Computed values

Formula & Space group & Functional & Volume [Å³/atom] & measured \\
\hline
orthorhombic Cu$_5$Au$_3$Te & No. 63 & r2SCAN meta-GGA & 16.1 & - \\
monoclinic Hf$_2$N$_2$Po & No. 15 & HSEsol & 18.6 & - \\
rhombohedral BaCaMgMoO$_6$ & No. 146 & r2SCAN meta-GGA & 12.6 & - \\
PdPt5 & P4/mmm & r2SCAN meta-GGA & 15.2 & - \\
tetragonal K$_2$Ba$_5$Mg$_4$Mn$_8$As$_{12}$ & No. 139 & r2SCAN+rVV10 & 24.0 & - \\
Hf17TiO19N11 & Cm & r2SCAN meta-GGA & 13.8 & - \\
tetragonal KGaTe$_2$ & No. 140 & HSE06 hybrid DFT & 32.9 & - \\
monoclinic Ge$_2$Nb$_2$O$_7$ & No. 4 & r2SCAN meta-GGA & 13.7 & - \\
orthorhombic Pt$_5$Ga$_3$ & No. 51 & r2SCAN meta-GGA & 15.2 & Pt5Ga3 (Cmmm): volume = 14.74 Å³/atom (diffraction) \\
orthorhombic MgNiIr & No. 74 & GGA-PBEsol & 14.3 & - \\
rhombohedral Sr$_7$Zr(BO$_3$)$_6$ & No. 148 & r2SCAN meta-GGA & 13.3 & - \\
monoclinic Li$_{23}$CuHf$_{12}$O$_{36}$ & No. 5 & r2SCAN meta-GGA & 10.0 & - \\
cubic Cs$_2$HgTe & No. 225 & r2SCAN+rVV10 & 43.4 & - \\
cubic Li$_4$Be$_3$V$_3$O$_{12}$Cl & No. 218 & r2SCAN+U & 12.4 & - \\
Zr2ON2 & Pbca & r2SCAN meta-GGA & 13.1 & - \\
AlNbS2I5 & C2/m & rev-vdW-DF2 & 33.7 & - \\
tetragonal Mg$_5$Rh$_2$Pt$_4$Tl & No. 123 & GGA-PBEsol & 15.5 & - \\
monoclinic CrTi$_4$N$_5$ & No. 12 & r2SCAN meta-GGA & 9.4 & - \\
orthorhombic CsNi$_{30}$Sn$_6$Te$_{12}$ & No. 65 & r2SCAN+rVV10 & 20.4 & - \\
KSc2Ta3O2N3 & P3m1 & r2SCAN meta-GGA & 12.3 & - \\
PtGaSi & R-3m & r2SCAN meta-GGA & 16.6 & - \\
MgPd2Zn2 & P-3m1 & HSE06 hybrid DFT & 17.0 & - \\
tetragonal LiSmSi & No. 129 & vdW-DF-cx & 20.5 & - \\
wurtzite AlP & No. 186 & HSE06 hybrid DFT & 20.6 & - \\